## Hf3Ge2 (space group P4/mbm), (110) plane strained biaxially by -3%
DFT-r2SCAN results
calculated band gap: 0.00 eV
observed: unstrained Hf3Ge2 (P4/mbm): band gap = 0 eV (metallic, no gap)

## L12 Pt3Pb
DFT-PBE results
Θ_D (elastic): 199.5 K

## beta-NaFeO2-type magnesium silicon nitride
DFT-r2SCAN results
calculated smallest valence-to-conduction band gap at the same k-point: 5.008 eV
observed: MgSiN2 (Pna21): smallest direct gap = 6.35 eV (film, optical transmittance)

## CsCuCl3 (space group C2221), +0.5% biaxial strain in the (001) plane
DFT-HSE06 results
calculated smallest valence-to-conduction band gap at the same k-point: 0.814 eV
observed: CsCuCl3 (hexagonal, P6122): optical gap = 2.2 eV (film, 298 K, direct, UV-Vis Tauc plot)